TiSi2-type RuAl2, -0.5% biaxial strain parallel to (100) by HSE06 → calculated band gap 0.63 eV; vs observed: unstrained RuAl2 (Fddd): band gap 0.3 eV (polycrystal, 95% dense, Arrhenius fit of resistivity above 500 K)
KAuC2 (space group P42/mmc), -1.2% biaxial strain parallel to (001) by HISS → calculated band gap 3.10 eV
ZrSnO4 (space group Cmmm), 1 + 1 superlattice by r2SCAN → calculated band gap 2.84 eV
Mo2IrRh (space group P4/mmm), +1.6% biaxial strain parallel to (001) by HSE06 → calculated band gap 0.00 eV
tetragonal STO (space group I4/mcm) by N12 → calculated band gap 1.87 eV; vs observed: band gap 3.2 eV (single crystal, 4.2 K, spectroscopic ellipsometry)
cuprite (copper(I) oxide) by HSE12s → calculated band gap 2.31 eV; vs observed: band gap 2.0 eV (0 K)
CuZn2AlS4 (space group I-42m) by DD-r²SCANH → calculated band gap 3.53 eV
ordered Mg0.125Cd0.875S (space group P3m1) by HSE06 → calculated band gap 2.43 eV
BaPO3 (space group Fm-3m) by LDA → calculated band gap 1.09 eV
SnGe3C2 (space group Cm) by SCAN → calculated band gap 0.00 eV
AlB3Sb2As2 (space group Cm) by r²SCAN0 (remark: doubtful) → calculated band gap 1.09 eV
YAlO3 (yttrium orthoaluminate) (space group Imma), ε = -3% along [100], all other strain components zero by HSE06 → calculated band gap 6.00 eV
Sc2GeSe4 (space group R-3m) by MN12-SX → calculated band gap 0.00 eV
SrInClBr2 (space group P21/m), +2.4% biaxial strain in the (001) plane, other dimensions held by HSE12s → calculated band gap 3.77 eV
CdCu2GeTeSe3 (space group Cm), on the lattice of MgCu2GeTeSe3 by PBEsol0 → calculated band gap 1.35 eV
Pt4Ag (space group R-3m) by HISS → calculated band gap 0.00 eV
LuWN3 (space group P21/m) by HSE06 → calculated band gap 2.14 eV
Zr2Ir (space group I4/mcm), strained +3% in shear between [100] and [001] by HSE06 → calculated band gap 0.00 eV; vs observed: unstrained Zr2Ir (I4/mcm): band gap 0 eV (a metal, no gap)
In2Al5Sb4As3 (space group R3m), at 1 GPa by LC-ωPBE+SOC → calculated band gap 5.40 eV
Hf2SiN4 (space group P-3m1) by HSE06 → calculated band gap 0.31 eV
Fe5Ge (space group P-3m1) by HSE06 → calculated band gap 0.00 eV
Sb3AlN3As (space group Pm) by HISS+SOC → calculated band gap 0.00 eV
scheelite-type sodium bismuth tungstate (space group I-4) by TASK → calculated band gap 4.03 eV; vs observed: NaBiW2O8 (alloy, I41/a): band gap 3.5 eV (300 K, optical transmission)
ordered Cd0.6Hg0.4Se (space group R3m) by HSE06 → calculated band gap 0.56 eV
ordered In0.4Ga0.2Al0.4N (space group R3m) by HISS → calculated band gap 2.74 eV
Mn3AuN (space group P-4m2) by HSE12s → calculated band gap 0.00 eV
SnGe4O9 (space group C2) by HISS → calculated band gap 5.18 eV
tetragonal TaNi3, +1.2% biaxial strain parallel to (100) by HSE06 → calculated band gap 0.00 eV
Li3PSe4 (space group P-43m), on the lattice of Li3PS4 by LDA → calculated band gap 1.51 eV
SiSe2 (silicon diselenide) (space group P21/c) by HSE06+D3 → calculated band gap 3.31 eV; vs observed: SiSe2 (phase not stated): band gap 2.4 eV
magnesium metasilicate post-perovskite, uniaxially strained by +2% along [010] by DD-r²SCANH → calculated band gap 8.78 eV; vs observed: unstrained MgSiO3 (enstatite, Pbca): band gap 8.8 eV (300 K, normal-incidence specular reflectance)
BiSAt (space group P21/m), uniaxially strained by +3% along [100] by r²SCAN+rVV10 → calculated band gap 1.66 eV